First-principles data

LuSeF [#129] was studied in DD-r2SCANH with spin-orbit coupling, where its theoretical energy band gap equals 2.23 eV.
Te6BrCl2 [#8] was studied in r2SCAN+rVV10, where its D_calc equals 5.22 g/cm³, its decomposition energy (negative if stable) equals 18 meV/atom and its cohesion energy equals 2.40 eV per atom.
Within r2SCAN+rVV10, ZnCrO3 [#2] is found to have a net magnetization of 0.40 μB per atom.
TlCrCl3 [C2221] (transition: Néel) was studied in r2SCAN+U fit to orders, where its mean-field Néel temperature T_N from energy mapping equals 253 K, its Curie-Weiss temperature from energy mapping equals 193 K, its spin-wave bandwidth from exchange constants fitted to magnetic orderings equals 66 meV and its magnon velocity from energy mapping equals 4.9 km s⁻¹.
LaAlO3 [#74] was studied in DFT-PBE, where its atomic volume equals 11.2 Å^3/atom. As measured, LaAlO3 (Pm-3m) has a volume of 11.08 Å³/atom (diffraction).
Within DFT-r2SCAN, CeMg3Al3C3 [R-3m] is found to have a D_calc of 3.50 g/cm³, a decomposition energy (negative if stable) of 42 meV/atom, a cohesion energy of 4.48 eV per atom and a N(EF) of 0.27 per eV per atom.
Within DFT-HSE06, NaCuSe [F-43m] is found to have an atomic volume of 18.9 Å^3/atom. In the lab, NaCuSe (P4/nmm) shows a volume of 19.11 Å³/atom (diffraction).
Sr2TaO3N [Cmcm] was studied in HSE06 with spin-orbit coupling, where its ΔEg (smallest vertical gap minus band gap, HSE06 with SOC) equals 0.00 eV and its HSE06 energy gap without minus with spin-orbit interaction equals 0.01 eV.
Within DFT-r2SCAN, Mn4CrS5 [#36] is found to have an atomic volume of 21.2 Å^3/atom.
Within the learned potential PET-MAD, at its own relaxed structure and not DFT's, PbTc2O6 [#123] is found to have a volume of the structure optimised with an ML potential alone of 12.69 Å^3/atom, a formation energy (MLIP relaxation, no DFT) of -1.495 eV per atom and a ML-potential energy above competing phases at the potential's own optimised structure of 61 meV/atom.
Within DFT-PBEsol, Mn2P [#189] is found to have a maximum local moment m_max of 2.28 Bohr magnetons, a saturation magnetization of 0.29 T, a magnitude of the spin polarization at the Fermi level of 20 % and an energy of the lowest non-ferromagnetic order relative to the ferromagnetic state of -15 meV per magnetic atom. When it is measured, the ordered moment is 0.02 μB (hexagonal, for Mn, 4.2 K, Mn I site).
Within DFT-r2SCAN, Li3MnCu2 [Pmmn] is found to have a maximum local moment m_max of 3.94 Bohr magnetons, a saturation magnetization of 0.00 T, a magnitude of the spin polarization at the Fermi level of 0.0 % and an energy of the lowest non-ferromagnetic order relative to the ferromagnetic state of -24.9 meV per magnetic atom.